{"formula": "C1 Si7 Sn2", "sg": "R3m, rhombohedral", "case": "-1.5% (0001) biaxial strain", "xc": "DFT-LDA", "volume [Å³ per atom]": 19.4}
{"formula": "C1 Si1 Sn2", "sg": "P3m1, trigonal", "case": "-1% axial strain in the [0001] direction", "xc": "mBEEF", "volume [Å³ per atom]": 21.4}
{"formula": "intermetallic SrPt₂ZnMg", "sg": "I4̄m2, tetragonal", "xc": "r²SCAN", "volume [Å³ per atom]": 20.5}
{"formula": "C₅H₃ClN₂O₂", "sg": "P1, triclinic", "case": "under 4 GPa pressure", "xc": "rVV10", "volume [Å³ per atom]": 9.6, "measured": "C5H3ClN2O2 (P1) at ambient pressure: volume 11.50 Å³/atom (100 K, diffraction)"}
{"formula": "O6 Pb1 Ra1 S1", "sg": "P312, trigonal", "xc": "r²SCAN", "volume [Å³ per atom]": 15.2}
{"formula": "Ge1 Si4 Sn1", "sg": "P3m1, trigonal", "case": "under 1 GPa pressure", "xc": "PET-OMat-S (machine-learned potential)", "volume [Å³ per atom]": 22.9}
{"formula": "lanthanum mercury hafnium arsenide LaHgHfAs₃", "sg": "P2₁/m, monoclinic", "xc": "HSE03", "volume [Å³ per atom]": 23.4}
{"formula": "beta-SiC", "xc": "DFT-LDA", "volume [Å³ per atom]": 10.2, "measured": "volume 10.35 Å³/atom (diffraction)"}